Simulation summary

| Formula | Space group | System | Method | Remark | Result | experiment |
|---|---|---|---|---|---|---|
| monoclinic In2Ga2N3Sb | Pm | - | r2SCAN+SOC | - | cell volume per atom 17.0 Å³/atom | - |
| orthorhombic Ta3NbAu6 | Amm2 | - | PET-OMAD-S (machine-learned potential) | - | polycrystalline transverse sound velocity 1.806 km s⁻¹; Debye temperature from elastic constants 235.6 K | - |
| MgZn3SSe3 | Pmm2 | - | GGA-PBEsol | - | softest optical mode frequency at q = 0 (negative if unstable) 57.07 cm^-1; average electronic part of the relative permittivity 6.362; isotropically averaged refractive index n(λ → ∞) 2.522 | - |
| trigonal Zn2Hg4Se5Te | P3m1 | - | PET-MAD-S 1.6 (machine-learned potential) | without LO-TO splitting | top zone-centre optical mode 219 cm^-1 | - |
| CdGa4Sb4Te | R3m | - | M06-SX | - | calculated direct band gap 0.787 eV | CdGa4Sb4Te (alloy, F-43m): band gap 0.8 eV (300 K, handbook value) |
| cubic Ca2ZrMnO6 | Fm-3m | in the Sr2ZrMnO6 lattice | MS-B86bl | - | magnetic moment per atom 0.30 μB/atom | - |
| trigonal BaZnO2 | P3_121 | - | LDA | - | average electronic part of the relative permittivity 4.230; isotropically averaged refractive index n(λ → ∞) 2.057; birefringence (ne − no) 0.014 | - |
| orthorhombic KMg2InSe2S2 | Fmm2 | - | evGW0@r2SCAN | - | calculated bandgap 3.75 eV | - |
| stannite-type Cu2HgSnS4 | - | -1.6% axial strain in the [100] direction | GGA-PBEsol | - | cell volume per atom 20.8 Å³/atom | - |
| orthorhombic Nb2Ru2CN | Imm2 | - | optB88-vdW | - | density of states N(E) averaged over approximately EF ± 0.2 eV 0.777 states/eV per atom | - |
| monoclinic In3AlSb3As | Cm | -1.5% strain along [100], no Poisson relaxation | GGA-PBEsol | - | softest optical mode frequency at q = 0 (negative if unstable) 40.87 cm^-1 | - |
| hexagonal Hf2S | P6_3/mmc | - | GGA-PBEsol | without LO-TO splitting | top zone-centre optical mode 326 cm^-1 | - |
| In2Al5As6Sb | R3m | - | HSE06 | - | calculated direct band gap 0.347 eV | - |
| Li2YSbSe4 | P2/m | - | r²SCAN | - | theoretical density 4.823 g/cm³; avg. NN distance rNN 2.842 angstrom; lattice parameter a 6.915 angstrom; b 4.052 angstrom; lattice parameter c 7.064 angstrom; β angle of the conventional unit cell 110.0 deg | - |
| tetragonal Mn4Al3Si | P4/mmm | ε_biax = +0.75% in the (001) plane | GGA-PBEsol | - | magnetic moment per atom 0.76 μB/atom | - |
| rhombohedral Sc3In3GaN7 | R3m | - | GGA-PBEsol | - | bulk modulus B 199 GPa | - |